First-principles data

- Ti₂HfCN₂ (P3m1, #156), +2.4% biaxial strain parallel to (0001): GGA-PBEsol lattice strain perpendicular to the (0001) planes -1.472 %
- CrSe2 (P63/mmc), -2% biaxial strain in the (0001) plane: PBE0 calculated VBM–CBM gap 2.03 eV [measured: CrSe2 (1H (trigonal prismatic) monolayer, P63/mmc): band gap = 0.75 eV (monolayer, film, nanostructure, scanning tunneling spectroscopy)]
- ScGaO₃ (C2/m, #12): GGA-PBE formation energy -2.62 eV per atom
- trigonal Se (P3₂21, #154), +1.6% biaxial strain parallel to (0001): PBE+D3(BJ) minimum optical phonon frequency ω_min at the Γ point (imaginary modes negative) 121.5 cm⁻¹
- rutile SnO₂: GGA-PBEsol modulus of rigidity (Hill average) 89.48 GPa, Young's modulus E in the Hill approximation 232.6 GPa, elastic tensor component C11 233.2 GPa, elastic tensor component C12 164.2 GPa, elastic tensor component C13 144.7 GPa, elastic tensor component C33 409.7 GPa [measured: shear modulus = 98 GPa (polycrystal, ultrasonic), Young's modulus = 262 GPa (single crystal, Voigt-Reuss-Hill average of ultrasonic elastic constants), C11 = 262 GPa (single crystal, ultrasonic pulse superposition), C12 = 177.2 GPa (cassiterite (rutile structure), 298 K), C13 = 155.5 GPa (cassiterite (rutile structure), 298 K), C33 = 449 GPa (single crystal, ultrasonic pulse superposition)]
- Y₃Sc₂AlN₆ (P3m1, #156), ordered P3m1 structure with 21% unlike-atom pairs: PET-MAD-S 1.6 (machine-learned potential) V/N 12.5 A^3/atom
- Zn2Bi (P6/mmm): r²SCAN (remark: doubtful) DOS near EF (about ±0.2 eV) 0.383 states/eV per atom
- Li₇Sn₂ (Cmmm, #65): GGA-PBE calculated VBM–CBM gap 0.00 eV
- In4PAs3 (Cmm2), +1.2% biaxial strain in the (100) plane: GFN1-xTB (tight binding) E_strain 1.963 meV per atom, half-trace of the in-plane stress tensor (compression negative) 0.969 GPa
- CsCoTiF₇ (Cmcm, #63): PBE+U calculated gap between occupied and unoccupied bands at the sampled k-points (may overestimate the band gap, reported as 0 below 0.1 eV) 2.48 eV
- Sr₃Zr₂SnO₉ (P4/mmm, #123), under 4 GPa: r²SCAN conduction-band effective mass 0.44 m₀
- CuPt-ordered Ga₀.₅Al₀.₅As, uniaxial [0001] strain of -1.5%: r²SCAN+rVV10 calculated minimum vertical band gap 1.292 eV
- YAgSTe (Pmm2, #25), -1% biaxial strain parallel to (001): GLLB-SC conduction-band effective mass 0.44 m₀
- GeSi₁₁ (Pmm2, #25): GFN1-xTB (tight binding) longitudinal acoustic velocity (polycrystalline average) 7.770 km/s, aggregate shear-wave velocity VS 4.375 km/s, θD from elastic constants 515.9 K
- HfTa₂Nb₂N₅ (I4mm, #107), -1.6% biaxial strain parallel to (001): MACE-MPA-0 (machine-learned potential) V/N 11.0 A^3/atom
- Sr₂TiNbO₆ (I4/m, #87), -1.5% biaxial strain parallel to (001): AM05 DOS near EF (about ±0.2 eV) 0.206 states/eV per atom, E_strain 5.941 meV per atom, half-trace of the in-plane stress tensor (compression negative) -5.131 GPa